Simulation summary

We ran PBEsol on TaNbC [P3m1] and found that its V/N is 13.7 Å3/atom.

When CuPt-ordered InGaP2 [R3m] is calculated with PBEsol, the V/N is 22.7 Å3/atom.

We ran GFN1-xTB (tight binding) on Al1 As3 Ga1 In1 [Cc] and found that its V/N is 23.5 Å3/atom.

We ran PBE on antiperovskite Ca3PbO and found that its V/N is 23.1 Å3/atom. When Ca3PbO (Pm-3m) is measured, the volume is 22.77 Å³/atom (diffraction).

We ran PBEsol on Sc2TaVO8 [I-4] and found that its V/N is 10.6 Å3/atom.

When HfGeSi4N8 [Pm] is calculated with PET-OMAD-S (machine-learned potential), the V/N is 11.8 Å3/atom.

We ran PET-OMat-S (machine-learned potential) on Co1 Nb3 S6 [P6322] and found that its V/N is 17.1 Å3/atom.

We ran PBE on Ge1 Si1 W1 [Cmcm] and found that its V/N is 14.6 Å3/atom.

We ran Stillinger-Weber (force field) on Cd2 S1 Te2 Zn1 [Cm] and found that its V/N is 28.8 Å3/atom.

When ZrTiSi4 [F222] is calculated with PET-OMAD-S (machine-learned potential), the V/N is 15.1 Å3/atom.

When C1 N4 Ti4 V1 [Immm] is calculated with PBEsol, the V/N is 9.2 Å3/atom.

We ran r2SCAN+D3(BJ) on Hf1 S5 Se1 Sn2 [Cm] and found that its V/N is 23.5 Å3/atom.

We ran PBE+D3(BJ) on CuSnO2 [P4mm] and found that its V/N is 15.1 Å3/atom.

We ran PET-OMAD-S (machine-learned potential) on Hf3 Sb2 W3 [R32] and found that its V/N is 18.3 Å3/atom.

When wurtzite indium monoantimonide is calculated with LDA, the V/N is 34.0 Å3/atom. Measurements on InSb (F-43m) find a volume of 34.12 Å³/atom (diffraction).

When fluorite-type lanthanum dihydride [Fm-3m] is calculated with PBEsol, the V/N is 14.6 Å3/atom. In the lab, it shows a volume of 15.00 Å³/atom (diffraction).

When Gd1 In3 O12 Sc4 [P3m1] is calculated with PBE, the V/N is 12.3 Å3/atom.

We ran r2SCAN+D3(BJ)-ATM on 3R-moly disulfide [R3m] and found that its V/N is 18.1 Å3/atom. As measured, it has a volume of 17.73 Å³/atom (diffraction).

When C1 N3 Ti4 [R-3m] is calculated with PET-OMAD-S (machine-learned potential), the V/N is 9.4 Å3/atom.

We ran PBEsol on Hf2 Mo1 Pb2 Zr1 [Immm] and found that its V/N is 21.7 Å3/atom.

We ran MACE-MPA-0 (machine-learned potential) on Al3 As4 Ga1 [P-43m] and found that its V/N is 23.5 Å3/atom.

We ran MACE-MPA-0 (machine-learned potential) on Ba2 Hf3 O9 Sr1 [Cmmm] and found that its V/N is 14.6 Å3/atom.

When C1 Ge10 Si1 Sn4 [Pm] is calculated with PET-OMAD-S (machine-learned potential), the V/N is 23.5 Å3/atom.

We ran PET-OMAD-S (machine-learned potential) on Mo1 O3 S6 W2 [Cmmm] and found that its V/N is 22.5 Å3/atom.

We ran PBE on Li2 Nb1 O6 Ta1 [C2] and found that its V/N is 12.5 Å3/atom.

We ran PBEsol on rock-salt AlP [Fm-3m] and found that its V/N is 16.0 Å3/atom.

When Ca1 F4 Zn1 [Cmmm] is calculated with vdW-DF-cx, the V/N is 13.9 Å3/atom. Experiment gives Ca1 F4 Zn1 (I41/a) a volume of 13.00 Å³/atom (diffraction).

We ran MACE-MPA-0+D3(BJ) (machine-learned potential) on beta-GaS [P63/mmc] and found that its V/N is 22.1 Å3/atom. Measurements on it find a volume of 21.57 Å³/atom (diffraction).

We ran PET-OMAD-S (machine-learned potential) on Ag1 Co2 Na1 O4 [P-1] and found that its V/N is 9.9 Å3/atom.

When Co1 Ir1 Si2 [P21] is calculated with PBE, the V/N is 12.3 Å3/atom.

When rock-salt SnSe [Fm-3m] is calculated with PBEsol, the V/N is 26.3 Å3/atom. As measured, SnSe (Fm-3m) has a volume of 27.27 Å³/atom (diffraction).

When Cd2 Mg1 Te3 [I-4m2] is calculated with PBE+D3, the V/N is 34.0 Å3/atom.